Computed values

Crystal; Symmetry; Method; ΔE_f [eV atom⁻¹]; lab value
CaIn2O4; Fd-3m; DFT (r2SCAN); -2.2; -
Ca2V2O7; P-1; r2SCAN+rVV10; -3.1; formation enthalpy -3083 kJ/mol (298 K, Kubaschewski's thermochemical tables)
InBr; Cmcm; HSE06+D3; -0.7; formation enthalpy -41.9 kcal/mol (298 K)
CuTaW3Se2S6; P6_3mc; r2SCAN+rVV10; -0.8; -
LaScS3; Pnma; DFT (r2SCAN); -2.4; -
V2O5; P4/n; hybrid DFT (HSE06); -2.4; V2O5 (Pmmn): formation enthalpy -373 kcal/mol (298 K)
CsSc2Zr2N5; R-3m; DFT (r2SCAN); -1.7; -
BiSc3(BO3)4; R-3; DFT (r2SCAN); -2.9; -